First-principles data

crystal; symmetry; case; functional; E_form [eV/atom]; experimental value
monoclinic silver zinc chloride Ag2ZnCl6; C2/m; -; r²SCAN+rVV10; -0.83; -
molybdenite (molybdenum disulfide); P63/mmc; -; r²SCAN+D4; -1.00; formation enthalpy -64.96 kcal/mol
orthorhombic Cs2CdP2O7; Pnma; -; r²SCAN; -2.33; -
Li2SrCaN2; P4mm; -; r²SCAN; -0.59; -
rhombohedral magnesium platinum iodide MgPtI6; R-3; -; optB86b-vdW; -0.38; -
orthorhombic bismuth tellurobromide; Pnma; -; r²SCAN+rVV10; -0.49; BiTeBr (P3m1): formation enthalpy -127.2 kJ/mol, or -0.4394 eV/atom (298 K, from decomposition vapour pressure data)
cubic cesium nickel vanadium bromide Cs2NiVBr6; Fm-3m; -; r²SCAN+U+rVV10; -1.36; -
tetragonal magnesium cadmium indium telluride Mg4Cd2In2Te; I4/mmm; -; GGA-PBE; -0.13; -
CsBeH3; Pnma; -; r²SCAN+rVV10; -0.32; -
tetragonal silver niobium molybdenum oxide AgNbMoO6; P-421m; -; BEEF-vdW; -1.89; -
tetragonal LiSrH2F; P4/mmm; -; r²SCAN; -1.63; -
tetragonal beryllium aluminum boride Be4Al3B4; I4/mmm; -; r²SCAN; 0.01; -
tetragonal LaInGeO; P4/nmm; -; r²SCAN; -1.75; -
hexagonal Th-Ru-Ga compound ThRuGa; P-62m; -; r²SCAN; -0.65; -
rhombohedral Li3BiSe2Br2; R-3m; -; r²SCAN+D4; -1.27; -
trigonal Ca4Bi2Te3Br2; P-3m1; -; optB86b-vdW; -1.47; -
monoclinic sodium scandium bromide Na3ScBr6; C2; -; r²SCAN+rVV10; -1.85; -
tetragonal zirconium telluride Zr5Te4; I4/m; -; r²SCAN+rVV10; -0.98; -
cubic RbSb(BF4)F3; P213; -; r²SCAN; -2.93; -
Pa14Ni8Cu42Al; P-6; -; r²SCAN; -0.12; -
monoclinic cesium indium fluoride CsInF2; C2/c; -; r²SCAN; -2.38; -
LiGe; I41/a; -; GGA-PBEsol; -0.30; -
Zr14OsSb; R-3m; -; r²SCAN; -0.08; -
monoclinic cesium pentatitanate; C2/m; -; r²SCAN; -3.14; -
rhombohedral lead zirconate; R3m; -; GGA-PBEsol; -2.53; -
monoclinic barium metavanadate; C2/m; -; r²SCAN+rVV10; -2.80; BaV2O6 (C222): formation enthalpy -2280 kJ/mol (298 K, thermochemical tables)
Pb(BF4)F; Cm; -; r²SCAN; -2.85; -
RuPtSb4; Pc; no spin; r²SCAN; -0.39; -
hexagonal Y-Ga compound YGa2; P6/mmm; -; GGA-PBEsol; -0.72; formation enthalpy -204.3 kJ/mol, or -0.7058 eV/atom (powder, high-temperature direct synthesis calorimetry)
rhombohedral rubidium tantalum niobium oxide Rb2TaNbO6; R3m; -; r²SCAN; -2.76; -
Na2Pt3Se; R-3m; -; GGA-PBEsol; -0.31; -
tetragonal nickel beryllium silicide Ni3Be2Si4; I4/mmm; -; r²SCAN; -0.23; -